Calculated properties

A15 W, +2% [111] uniaxial strain
functional: LAK
remark: doubtful: the k-mesh, or the interpolation on it, may be too coarse
N(E) within ~0.2 eV of E<sub>F</sub>: 0.294 states/eV per atom

LaNi in Cmcm, -2% biaxial strain in the (001) plane
functional: GGA-PBEsol
N(E) within ~0.2 eV of E<sub>F</sub>: 0.802 states/eV per atom
⟨v<sub>F</sub>⟩: 4.096 10⁵ m/s
energy relative to the unstrained structure: 3.015 meV per atom
mean in-plane stress σ<sub>∥</sub> (positive = tensile): -1.078 GPa

In<sub>2</sub>Ni<sub>4</sub>Au<sub>3</sub> in C2/m, No. 12, -2% (001) biaxial strain
functional: r²SCAN+SOC
N(E) within ~0.2 eV of E<sub>F</sub>: 0.432 states/eV per atom

Bi<sub>2</sub>FeLa<sub>6</sub> in P-62m, No. 189
functional: vdW-DF2
N(E) within ~0.2 eV of E<sub>F</sub>: 1.599 states/eV per atom
spin polarization ratio near the Fermi energy: -5.45 %
largest atomic spin magnetic moment: 1.622 μB

PbCu<sub>8</sub> in I4/mmm, No. 139
functional: GGA-PBEsol
N(E) within ~0.2 eV of E<sub>F</sub>: 0.301 states/eV per atom

SnPdU in P6<sub>3</sub>/mmc, No. 194
functional: DFT-LDA
N(E) within ~0.2 eV of E<sub>F</sub>: 1.650 states/eV per atom
spin polarization ratio near the Fermi energy: 42.27 %
largest atomic spin magnetic moment: 1.758 μB
expt.: SnPdU (antiferromagnetic phase, P63mc): ordered moment = 2 μB (for U)

PdMnN<sub>2</sub> in I-42d, No. 122, -3.6% [100] uniaxial strain
functional: WC
N(E) within ~0.2 eV of E<sub>F</sub>: 0.744 states/eV per atom

Sn<sub>2</sub>La<sub>4</sub>O in I4/mmm, No. 139
functional: HSE06 hybrid DFT
remark: doubtful: the average over energy may be far from the value at the Fermi level itself, and can even change the other way
N(E) within ~0.2 eV of E<sub>F</sub>: 0.821 states/eV per atom

Zn<sub>3</sub>Pt<sub>2</sub>Nd in P6/mmm, No. 191
functional: rMS-RPBEl
remark: doubtful
N(E) within ~0.2 eV of E<sub>F</sub>: 0.930 states/eV per atom
spin polarization ratio near the Fermi energy: 52.42 %

MnBr<sub>2</sub>Cl in Ama2, No. 40
functional: rVV10
N(E) within ~0.2 eV of E<sub>F</sub>: 0.692 states/eV per atom
spin polarization ratio near the Fermi energy: 93.97 %
largest atomic spin magnetic moment: 3.676 μB

Au<sub>4</sub>Ti in I4/m, No. 87
functional: MS1
N(E) within ~0.2 eV of E<sub>F</sub>: 0.570 states/eV per atom

AlPd<sub>2</sub>Ni<sub>3</sub> in C2/m, No. 12, keeping the Ni<sub>3</sub>Cu<sub>2</sub>Al lattice
functional: HSE06 hybrid DFT
N(E) within ~0.2 eV of E<sub>F</sub>: 0.453 states/eV per atom

NbMoAs<sub>3</sub> in C2/m, No. 12
functional: HSE06 hybrid DFT
N(E) within ~0.2 eV of E<sub>F</sub>: 0.327 states/eV per atom

Ni<sub>3</sub>Pd<sub>2</sub>Fe<sub>2</sub> in C2/m, No. 12
functional: v2-sregTM
N(E) within ~0.2 eV of E<sub>F</sub>: 0.880 states/eV per atom
spin polarization ratio near the Fermi energy: -71.58 %
largest atomic spin magnetic moment: 2.904 μB

BiCdIn<sub>3</sub> in P2<sub>1</sub>/m, No. 11
functional: BEEF-vdW
remark: doubtful
N(E) within ~0.2 eV of E<sub>F</sub>: 0.471 states/eV per atom

InPt<sub>3</sub> in I4/mmm, No. 139, uniaxial [110] strain of +2.4%, laterally clamped
functional: GGA-PBEsol
N(E) within ~0.2 eV of E<sub>F</sub>: 0.905 states/eV per atom
⟨v<sub>F</sub>⟩: 3.275 10⁵ m/s
energy relative to the unstrained structure: 7.961 meV per atom
stress along the uniaxial loading direction (positive for tension): 6.292 GPa

Te in Pm-3m, at 6 GPa
functional: HSE06 hybrid DFT
N(E) within ~0.2 eV of E<sub>F</sub>: 0.424 states/eV per atom
⟨v<sub>F</sub>⟩: 19.55 10⁵ m/s

ordered SrHf<sub>0.5</sub>Ti<sub>0.5</sub>Se<sub>3</sub> in P4mm, No. 99
functional: DFT-LDA
N(E) within ~0.2 eV of E<sub>F</sub>: 0.189 states/eV per atom

RuCrNb<sub>2</sub> in Fm-3m, No. 225
functional: r2SCAN meta-GGA
N(E) within ~0.2 eV of E<sub>F</sub>: 0.404 states/eV per atom

WMo2Ni2 in I4mm, -1.6% uniaxial strain along [001]
functional: r²SCAN+rVV10
N(E) within ~0.2 eV of E<sub>F</sub>: 0.306 states/eV per atom

Y2Ti2Rh3 in R-3m
functional: BEEF-vdW
N(E) within ~0.2 eV of E<sub>F</sub>: 0.704 states/eV per atom

Cu<sub>4</sub>PdSr in P-6m2, No. 187, +1.5% (0001) biaxial strain
functional: HSE12s
N(E) within ~0.2 eV of E<sub>F</sub>: 0.223 states/eV per atom

Zr6MnNi in I4/mmm
functional: GGA-PBEsol
N(E) within ~0.2 eV of E<sub>F</sub>: 1.163 states/eV per atom

Sn<sub>2</sub>CuPt<sub>2</sub>MnTi<sub>2</sub> in P-4m2, No. 115
functional: GGA-PBEsol
N(E) within ~0.2 eV of E<sub>F</sub>: 0.624 states/eV per atom
spin polarization ratio near the Fermi energy: -26.14 %
Hill shear modulus: 47.34 GPa
Young's modulus (Voigt–Reuss–Hill average): 128.1 GPa
C11: 207.7 GPa
C12: 106.3 GPa

Co<sub>3</sub>Ir<sub>3</sub>Nb<sub>2</sub> in P-6m2, No. 187
functional: GGA-PBEsol
N(E) within ~0.2 eV of E<sub>F</sub>: 0.721 states/eV per atom
spin polarization ratio near the Fermi energy: 3.47 %
largest atomic spin magnetic moment: 0.210 μB

Al<sub>2</sub>Cu<sub>3</sub>RhNb<sub>2</sub> in P3m1, No. 156, keeping the Hf<sub>2</sub>RhCu<sub>3</sub>Al<sub>2</sub> lattice
functional: optPBE-vdW
N(E) within ~0.2 eV of E<sub>F</sub>: 0.494 states/eV per atom

BaSrFe2O6 in P4/mmm, +2.25% shear strain between [001] and [100]
functional: GGA-PBEsol
N(E) within ~0.2 eV of E<sub>F</sub>: 0.219 states/eV per atom
largest atomic spin magnetic moment: 2.886 μB
energy relative to the unstrained structure: 2.025 meV per atom
σ<sub>shear</sub>: 2.513 GPa

InPd<sub>4</sub>Mn<sub>3</sub> in I4/mmm, No. 139, under 8 GPa
functional: BEEF-vdW
remark: not the ground state; doubtful: it relaxed to a cell whose proportions differ from the given one's by over 8%
N(E) within ~0.2 eV of E<sub>F</sub>: 0.465 states/eV per atom
spin polarization ratio near the Fermi energy: -31.28 %
largest atomic spin magnetic moment: 4.009 μB

La2Pt2CuAuZn4 in P-4m2, +0.75% uniaxial strain along [110]
functional: GGA-PBEsol
N(E) within ~0.2 eV of E<sub>F</sub>: 0.545 states/eV per atom
energy relative to the unstrained structure: 0.161 meV per atom
stress along the uniaxial loading direction (positive for tension): 0.223 GPa

MnCoZrSi2 in I-4m2
functional: DFT-LDA
N(E) within ~0.2 eV of E<sub>F</sub>: 0.775 states/eV per atom
largest atomic spin magnetic moment: 0.000 μB

AuIrMo in P2<sub>1</sub>/m, No. 11, keeping the MoIrNi lattice
functional: r2SCAN meta-GGA
N(E) within ~0.2 eV of E<sub>F</sub>: 0.529 states/eV per atom
Hill shear modulus: 176.2 GPa
Young's modulus (Voigt–Reuss–Hill average): 475.8 GPa
ν<sub>VRH</sub>: 0.350
aggregate compressional wave velocity V<sub>P</sub>: 6.170 km s⁻¹
S-wave velocity of the polycrystalline material: 2.964 km s⁻¹

Mn<sub>2</sub>MgC in R3m, No. 160
functional: PBEsol+SOC
N(E) within ~0.2 eV of E<sub>F</sub>: 0.645 states/eV per atom
largest atomic spin magnetic moment: 2.221 μB
maximum magnitude of the site-projected orbital moment: 0.025 μB